Calculated properties

Within HSE, WC-type niobium mononitride (-2% uniaxial strain along [11-20]) is found to have a V/N of 10.5 A^3/atom. In the lab, unstrained NbN (P-6m2) shows a volume of 10.44 Å³/atom (diffraction).
Within r²SCAN, AcAg<sub>2</sub>BSeS<sub>3</sub> [#1] is found to have an avg. NN distance (Se) of 2.106 Å.